Computed values

formula, space group, case, theory, remark, result, experimental value
V₄ZrHf, F4̄3m, "Ti_Hf center, substituted fraction x = 1/4", r2SCAN, -, lattice constant a 7.286 Å; mean distance from the doped site to its 16 nearest neighbours 3.010 Å; change in volume per atom -0.922 %, -
InLa₃O₆, Cmc2₁, -, HSE06, -, lattice constant a 9.449 Å; lattice constant b 11.88 Å; lattice constant c 5.825 Å, -
SnSb4Te7, P-3m1, "Pb substituting for Sb (site 1 of 2), 1 in 12", r2SCAN+rVV10, -, lattice constant a 4.310 Å; lattice constant c 24.27 Å; mean distance from the doped site to its 6 nearest neighbours 3.209 Å; change in volume per atom 0.006 %, -
Cd₄Se₃Te, R3m, -, HSE06, -, lattice constant a 4.418 Å; lattice constant c 43.32 Å; density 5.540 g/cm³; mean distance to the nearest neighbour 2.678 Å; shortest distance between two atoms 2.652 Å, -
HfTiB4, I-4m2, -, r2SCAN, -, lattice constant a 3.205 Å; lattice constant c 10.75 Å; density 8.114 g/cm³; mean distance to the nearest neighbour 1.989 Å; shortest distance between two atoms 1.719 Å, -
AlSc₃N₄, Pmmn, -, r2SCAN, -, lattice constant a 3.101 Å; lattice constant b 4.461 Å; lattice constant c 12.41 Å, -
Ni₈PtCa₃, R3̄m, -, r2SCAN, -, lattice constant a 4.966 Å; lattice constant c 24.68 Å, -
hexagonal TaB₂, -, -, r2SCAN, -, lattice constant a 3.094 Å; lattice constant c 3.308 Å; density 12.27 g/cm³; mean distance to the nearest neighbour 2.002 Å; shortest distance between two atoms 1.786 Å, "a = 3.096, c = 3.224 Å (polycrystal, X-ray diffraction), density 12.54 g/cm³"
Ag, Fm-3m, "Al substituting for Ag, 1 in 27", r2SCAN, -, lattice constant a 4.098 Å; mean distance from the doped site to its 12 nearest neighbours 2.876 Å; change in volume per atom -0.324 %, -
6H-Ta₂Ba₄O₉, P6₃/m, "Se_O center (4-fold site), substituted fraction x = 1/18", HSE06, -, lattice constant a 6.104 Å; lattice constant c 16.79 Å; mean distance from the doped site to its nearest neighbour 2.602 Å; change in volume per atom 2.989 %, -
Co₂HfSc, P4/mmm, -, r2SCAN, -, lattice constant a 3.153 Å; lattice constant c 6.319 Å; density 9.023 g/cm³; mean distance to the nearest neighbour 2.717 Å; shortest distance between two atoms 2.700 Å, -
NiF2, Cmmm, "Fe substituting for Ni, 1 in 8", r2SCAN, -, lattice constant a 6.575 Å; lattice constant b 6.571 Å; lattice constant c 3.090 Å; mean distance from the doped site to its 6 nearest neighbours 2.048 Å; change in volume per atom 1.060 %, -
CdBr₂, -, "Zn_Cd center in a sheet, substituted fraction x = 1/12", HSE06, -, lattice constant a 4.012 Å; height between the outermost atoms 3.108 Å; mean distance from the doped site to its 6 nearest neighbours 2.657 Å; change in area per atom -1.060 %, -
double perovskite FeCa₂SbO₆, -, -, r2SCAN, not the ground state, lattice constant a 5.424 Å; lattice constant b 5.559 Å; lattice constant c 9.431 Å, -
Ta₄Ba₅O₁₅, P3̄m1, "Sc_Ta center (3-fold site), substituted fraction x = 1/4", r2SCAN, -, lattice constant a 5.793 Å; lattice constant c 12.03 Å; mean distance from the doped site to its 3 nearest neighbours 2.050 Å; change in volume per atom 1.323 %, -
CuAu-type InCuS₂, -, "Ag_Cu center, with 25% silver", HSE06, -, lattice constant a 3.983 Å; mean distance from the doped site to its 4 nearest neighbours 2.507 Å, -
FeCo3Ga4, P4/mmm, "Hg substituting for Ga (next to 4 Co and 4 Fe), 1 in 16", PBEsol, -, lattice constant a 2.812 Å; lattice constant c 11.99 Å; mean distance from the doped site to its 8 nearest neighbours 2.637 Å; change in volume per atom 3.368 %, -
tetragonal zircon VBiO₄, -, "W_V center, with 12.5% tungsten", r2SCAN, -, lattice constant a 7.331 Å; lattice constant c 6.503 Å; mean distance from the doped site to its 4 nearest neighbours 1.773 Å; change in volume per atom 1.729 %, -
V2GaC, P63/mmc, "As substituting for Ga, 1 in 8", r2SCAN, -, lattice constant a 2.936 Å; lattice constant c 12.61 Å; mean distance from the doped site to its 12 nearest neighbours 2.784 Å; change in volume per atom -0.129 %, -
CoMo₂Ti₃, P4/mmm, -, r2SCAN, -, lattice constant a 3.099 Å; lattice constant c 9.325 Å, -
NaCl-type YbAs, -, "La_Yb center, substituted fraction x = 1/16", r2SCAN, doubtful, lattice constant a 5.807 Å; mean distance from the doped site to its 6 nearest neighbours 2.984 Å, -
MgAg3Zn3, -, "(0001) film, about 9 Å thick (on the ordered crystal's own axes)", PBEsol, -, lattice constant a 7.528 Å; mean distance to the nearest neighbour 2.713 Å; height between the outermost atoms 7.153 Å, -
K2NiF4-type Ca2SiO4, I4/mmm, "Ga substituting for Si, 1 in 5", r2SCAN, -, lattice constant a 3.613 Å; lattice constant c 11.69 Å; mean distance from the doped site to its 6 nearest neighbours 1.931 Å; change in volume per atom 3.062 %, -
InScSe₂, R3m, -, r2SCAN, -, lattice constant a 3.903 Å; lattice constant c 23.31 Å; density 5.145 g/cm³; mean distance to the nearest neighbour 2.852 Å; mean distance from Se to its 3 nearest neighbours 2.725 Å, -